First-principles data

Calculations on a P-for-As substitution (P_As) (4-fold site) in tetragonal CuYAs2 (P4/nmm) (on 1 of 16 sublattice sites) with DFT-PBEsol yield a near-Fermi-level density of states (DOS, window half-width ≈ 0.4 eV) of 0.237 states/eV per atom.
With DFT-PBE, we obtain for the (0 1 0) surface plane of orthorhombic ZrP2 (zirconium diphosphide) (Pnma) (film thickness 3.5 Å) (remark: doubtful: it includes the strain energy of another functional's geometry) a surface energy σ of 1.10 J/m^2.
Calculations on a trigonal AlBN2(11-20) slab (P3m1) (film thickness 4.3 Å) with vdW-DF-cx yield an electron affinity of 3.42 eV.
With DFT-PBEsol, we obtain for rhombohedral CoCdO2 (R-3m) a minimum optical phonon frequency ω_min at the Γ point (imaginary modes negative) of 122.1 cm⁻¹.
Calculations on trigonal AlScN2 (P3m1) with DFT-PBE yield a volume of 12.6 Å3/atom.
With DFT-PBE, we obtain for a 2D slab of Sb8Se6Te3S3 an electron effective mass of 0.28 mₑ.
Calculations on a tetragonal In2Ni(1 0 1) slab (I4/mcm) (film thickness 10.3 Å) with DFT (r2SCAN) yield a vacuum work function of 4.32 eV.
With HSEsol, we obtain for Pb2ZrTiO6 (P4mm) a calculated largest eigenvalue gap in the neighborhood of the Fermi level of 2.917 eV and a calculated E_gap (HOMO-LUMO) of 2.917 eV.
With DFT-PBE, we obtain for a wurtzite indium(III) nitride(11-20) slab (film thickness 7.2 Å) an ionization potential of 5.36 eV.
Calculations on a B1 lead(II) sulfide(1 1 0) slab (film thickness 12.7 Å) with DFT-PBE yield a calculated energy band gap of 1.20 eV. Measurements on bulk PbS (cubic, Fm-3m) find a band gap of 0.41 eV (298 K).
With DFT-PBE, we obtain for the (10-10) surface plane of hexagonal WN (tungsten mononitride) (P6_3mc) (film thickness 7.6 Å) a vacuum work function of 4.34 eV. Experiment gives WN (phase not stated) a work function of 5 eV.
Calculations on an I-for-Te substitution (I_Te) (site 1 of 4) in trigonal WNbSe2Te2 (P3m1) (on 1 of 12 sublattice sites) with DFT (LDA) (remark: doubtful: the average over energy may be far from the value at the Fermi level itself, and can even change the other way) yield a near-Fermi-level density of states (DOS, window half-width ≈ 0.4 eV) of 0.473 states/eV per atom.
Calculations on a sheet of Ga4SeS3 with DFT-PBE yield an average distance from each atom to its closest neighbor of 2.389 Å, a geometric thickness (center to center of the outermost atoms) of 4.800 Å, an a-axis length of 3.689 Å, a b lattice parameter of 6.380 Å, an average distance from Se to its 3 nearest neighbors of 2.476 Å and an average distance from S to its 3 nearest neighbors of 2.380 Å.
Calculations on the (1 0 1) surface plane of tetragonal CuO (copper(II) oxide) (P4_2/mmc) (film thickness 5.1 Å) with DFT-PBE yield a surface energy σ of 0.47 J/m^2.
With DFT-PBEsol, we obtain for a sheet of MoO3 an ionization potential of 8.53 eV.
Calculations on monoclinic AlGaO3 (Cc) with SevenNet-0+D3(BJ) (machine-learned potential) yield a formation energy from the elements of -2.43 eV per atom.
With PET-MAD-S 1.6 (machine-learned potential), we obtain for Ag2Se (P212121) a formation energy from the elements of -0.13 eV per atom. Experimentally, Ag2Se (P212121) has a formation enthalpy of -0.15 eV/atom (298 K, thermochemical tables).
Calculations on the (110) surface of RuO2 (Pa-3) (6.8 Å film) with DFT-PBE yield a near-Fermi-level density of states (DOS, window half-width ≈ 0.2 eV) of 0.615 states/eV per atom.
With DFT (LDA), we obtain for Ga substituting for Si in CsCl-type RuSi (Pm-3m) (1 in 16) (remark: doubtful: it includes the strain energy of another functional's geometry) a substitution energy E_sub of 0.40 eV.
Calculations on tetragonal Ni2KSe2 (I4/mmm) with DFT-PBE yield a near-Fermi-level density of states (DOS, window half-width ≈ 0.4 eV) of 1.045 states/eV per atom.
Calculations on the (100) surface of C54 TiGe2 (Fddd) (6.2 Å film) with WC yield a near-Fermi-level density of states (DOS, window half-width ≈ 0.2 eV) of 0.860 states/eV per atom.
Calculations on SnSiGe2 (P-4m2) with LDA+SOC (remark: doubtful: it includes the strain energy of another functional's geometry) yield a mixing enthalpy with respect to F-43m SiGe and F-43m SnGe of 41.65 meV atom⁻¹.
With DFT (LDA), we obtain for a 2D slab of monoclinic NbOI2 (niobium oxide diiodide) (C2) (2L) (remark: doubtful) a cleaving energy of 0.23 J/m^2.
Calculations on a neutral C vacancy in BaC2N2S2 (C2/c) (28-atom cell) with HSE06@PBE yield a calculated largest eigenvalue gap in the neighborhood of the Fermi level of 2.599 eV, a calculated E_gap (HOMO-LUMO) of 2.599 eV, a total spin magnetic moment of the cell of 2 μB and a maximum spin magnetic moment on a single atom of 0.388 μB.